DFT results

PET-MAD-S 1.6 (machine-learned potential) gives Zintl phase NaTl a cell volume per atom of 26.3 A^3/atom. Experiment gives NaTl (Fd-3m) a volume of 25.97 Å³/atom (diffraction).
TPSS predicts that the tetragonal ZrO₂ (100) surface (film 7.2 angstroms in thickness) has a VBM depth below vacuum of 5.84 eV.
HSE06@PBE gives Ga₂GeSiO₇ (#8) a calculated band gap Eg of 4.87 eV.
DFT-PBE predicts that ordered Sn₂Si₀.₅Ge₀.₅C₂ (#82) has a formation energy from the elements of 0.61 eV atom⁻¹.
rVV10 predicts that a 2D slab of CdCl2-type CoCl₂ (#166) (1L) has a cleavage energy Ecl of 0.27 J/m2.
DFT (LDA) predicts that the ordered In₀.₅Ga₀.₅As₀.₅Sb₀.₅ (010) surface (#25) (film 11.0 angstroms in thickness) has a VBM depth below vacuum of 4.61 eV.
DFT (r2SCAN) predicts that substitutional barium on the lanthanum site (BaLa) in LaRu₂P₂ (#139) (1 of 5 replaced) has a length of lattice vector a of 4.027 Å, a cell parameter along the c axis of 11.22 Å, a mean distance between the dopant and its 16 nearest neighbours of 3.392 Å and an atomic volume change ΔΩ/Ω0 of 2.447 %.
hybrid DFT (HSE06) predicts that ordered Cd₀.₅Hg₀.₅S₀.₅Se₀.₅ (#160) has a calculated smallest valence-to-conduction band gap at the same k-point of 0.681 eV.
DFT (r2SCAN) gives a neutral C vacancy in Zr4CN3 (Pmmm) (32-atom cell) a near-Fermi-level density of states (DOS, window half-width ≈ 0.4 eV) of 0.324 states/eV per atom.
DFT (LDA) predicts that Pt₆Si₂Ge (#174) (remark: doubtful: it includes the strain energy of another functional's geometry) has a formation energy referenced to the P6̄2m phases of Pt₂Si and Pt₂Ge of -8.299 meV per atom.
DFT-PBEsol predicts that Mn substituting for Cu in wurtzite CuI (P63mc) (1 in 18) (remark: doubtful: the moment doesn't fit the electron count, so bands are partly filled on this k-mesh) has a net μ_spin per cell of 4.239 μ_B and a maximum site-projected spin moment of 3.678 μ_B.
SevenNet-l3i5 (machine-learned potential) predicts that the LiNbS₃ (112̄0) surface (#161) (film 6.3 angstroms in thickness) has an E_surf of 0.19 J/m2.
SCAN predicts that a thin (0001)-oriented layer of Al₂O₃ (thickness ≈ 9 Å, In substituted for the outermost Al) has a calculated smallest valence-to-conduction band gap at the same k-point of 2.392 eV.
DFT (r2SCAN) predicts that LaPtGa (#189) has a near-Fermi-level density of states (DOS, window half-width ≈ 0.4 eV) of 0.573 states/eV per atom.
DFT-PBEsol gives NaCl-type SnSe a highest phonon frequency at q = 0 for the cell used in the calculation of 90.69 cm^-1.
hybrid DFT (HSE06) gives a neutral tellurium self-interstitial (Teᵢ) in KLiTe (#129) (biaxial ε∥ = +1.5% on (001), 24 atoms/cell) a calculated width of the largest electronic gap close to EF of 2.335 eV and a calculated energy separation between the highest filled and lowest empty states of 2.335 eV.
DFT (r2SCAN) gives the W₂Mo (001) surface (#69) (film 6.7 angstroms in thickness) a near-Fermi-level density of states (DOS, window half-width ≈ 0.2 eV) of 0.793 states/eV per atom.
DFT (r2SCAN) predicts that substitutional strontium on the barium site (SrBa) in ordered BaZr₀.₅Ti₀.₅O₃ (#38) (1 of 8 replaced) has a calculated width of the largest electronic gap close to EF of 3.265 eV and a calculated energy separation between the highest filled and lowest empty states of 3.265 eV. When undoped BaZr0.5Ti0.5O3 (alloy, Pm-3m) is measured, the band gap is 3.3 eV (diffuse reflectance).
DFT-PBEsol predicts that HfZrTiSiO₈ (#119) has a cell volume per atom of 11.5 A^3/atom.
DFT (LDA) gives substitutional chromium on the molybdenum site (Cr_{Mo}) in MoVSe₄ (#187) (1 of 4 replaced) (remark: doubtful: it includes the strain energy of another functional's geometry) an energy of substitution of 0.74 eV.
rSCAN gives substitutional oxygen on the nitrogen site (ON) (next to 3 Si) in ordered Ge₁.₅Si₁.₅N₄ (#146) (1 of 16 replaced) (remark: doubtful: it includes the strain energy of another functional's geometry) an energy of substitution of 0.82 eV.
AM05 gives the (100) surface of Fe3Ni2 (C2/m) (11.3 Å film) a calculated band gap Eg of 0.00 eV.
PET-OMat-S (machine-learned potential) gives the neutral sulfur vacancy (VS) (site 2 of 5) in a sheet of Ti₃S₅Se (27-atom cell, chemical potentials of the pure elements) a defect formation enthalpy ΔHf of 1.76 eV.
DFT-PBE predicts that ordered Hf₀.₄Zr₀.₆N (#12) has a length of lattice vector a of 10.76 Å, a b of 3.224 Å, a cell parameter along the c axis of 7.925 Å and a lattice parameter β (conventional cell) of 119.6 deg.
HSE06@PBE gives substitutional indium on the gallium site (InGa) (site 2 of 2) in ordered Ga₀.₅Al₀.₅As (#1) (1 of 8 replaced) a calculated width of the largest electronic gap close to EF of 1.878 eV and a calculated energy separation between the highest filled and lowest empty states of 1.878 eV.
DFT-PBEsol predicts that the TiP (112̄0) surface (#194) (film 3.5 angstroms in thickness) has an E_surf of 1.50 J/m2.
DFT-PBEsol gives YScNb₂O₈ (#3) a directional harmonic mean hole mass ⟨1/mh*⟩⁻¹ of 2.401 m_0.
AM05 predicts that CdSbS₂Br (#12) has a calculated width of the largest electronic gap close to EF of 1.495 eV and a calculated energy separation between the highest filled and lowest empty states of 1.495 eV.
optB86b-vdW gives a 2D slab of PbHgTe₂ (#160) (1L) a directional harmonic mean hole mass ⟨1/mh*⟩⁻¹ of 0.084 m_0.
DFT-PBEsol gives the chalcopyrite CdGeAs₂ (110) surface (film 4.2 angstroms in thickness) an electron affinity χ of 4.39 eV.
revPBE gives the PdInSn (112̄0) surface (#156) (film 8.6 angstroms in thickness) (remark: doubtful: it includes the strain energy of another functional's geometry) an E_surf of 0.52 J/m2.
optB88-vdW predicts that the neutral germanium vacancy (VGe) (4-fold site) in LaRhGe₃ (#42) ((110) biaxial strain ε = +1.2% (indexed on the ordered crystal's axes), 25 atoms per cell) has a near-Fermi-level density of states (DOS, window half-width ≈ 0.4 eV) of 0.396 states/eV per atom.